Computed values

HSE06@PBE gives AlIn2Sb3 [Imm2] (in the Ga2AlSb3 lattice) a theoretical band gap of 1.47 eV.
DFT-PBEsol gives Mo3N7W4 [P-6m2] (-1.2% equibiaxial strain in (11-20)) a theoretical band gap of 0.00 eV.
DFT-PBEsol gives C2HfZr [P4/mmm] (-3% [100] uniaxial strain) a theoretical band gap of 0.00 eV.
DFT-PBEsol predicts that HfN2OSi [Cc] has a theoretical band gap of 3.73 eV.
DFT (LDA) predicts that In2N5Sc2Y [I4mm] has a theoretical band gap of 0.46 eV.
r2SCAN+rVV10 gives S4TaY [C2/c] a theoretical band gap of 0.83 eV.
DFT (LDA) gives a free-standing 2D crystal of Pt2S6Sn a theoretical band gap of 1.39 eV.
DFT-PBE gives GeTiO4 [P-4m2] a theoretical band gap of 2.08 eV.
DFT-PBE gives alpha-silicon nitride (-3% biaxial (0001) strain at constant perpendicular cell length) a theoretical band gap of 5.04 eV. Experimentally, unstrained Si3N4 (P31c) has an optical gap of 5.6 eV (powder, diffuse reflectance edge).
HSE06@PBE predicts that GeN8Sn5 [Pm] (+3% [001]/[010] shear strain) has a theoretical band gap of 1.17 eV.
mBJ gives CdGeO7SiSn [P1] (-2.4% [010] uniaxial strain) a theoretical band gap of 4.33 eV.
AM05 gives Au2BiO4Sc [P-3m1] (-1.5% equibiaxial strain in (0001)) a theoretical band gap of 1.34 eV.
HSE06@PBE gives AlBiO3 [R3m] a theoretical band gap of 3.95 eV.
LDA (VWN) predicts that arsenic monoselenide (AsSe) [P-3m1] has a theoretical band gap of 0.00 eV. In the lab, AsSe (amorphous) shows an optical gap of 2.0 eV (approximate).
r2SCAN+D3(BJ) predicts that BrClK2 [R-3m] has a theoretical band gap of 5.30 eV.
hybrid DFT (HSE06) predicts that HfS4Sn [P-3m1] (in the HfSnSe4 lattice) has a theoretical band gap of 1.97 eV.
LAK predicts that Ba2O6SnTi [P4/mmm] has a theoretical band gap of 2.88 eV.
HSE06@PBE predicts that a free-standing 2D crystal of germanium monosulfide (GeS) (ε_xx = +1.5%, other strain components zero, x ∥ shortest lattice vector) has a theoretical band gap of 2.55 eV.
GW (G0W0 from PBE) gives K3Sb [Fm-3m] (at 2 GPa) a theoretical band gap of 2.57 eV. In experiments on K3Sb (hexagonal, Na3As type, P63/mmc), the band gap is 1.1 eV (n-type).
PBE0+D3(BJ) gives AlAs4Ga2In [R3m] (in the InGa2AlP4 lattice) a theoretical band gap of 1.89 eV.
DFT-PBEsol gives a sheet of NiIBr a theoretical band gap of 0.15 eV.
hybrid DFT (HSE06) gives O9Pb3Ti2Zr [P4mm] a theoretical band gap of 2.88 eV.
HSE06@PBE predicts that AgAu3O2 [R-3m] (+0.75% biaxial strain in the (0001) plane) has a theoretical band gap of 1.65 eV.
DFT (r2SCAN) predicts that O6Sr2TiZr [P4mm] has a theoretical band gap of 2.97 eV.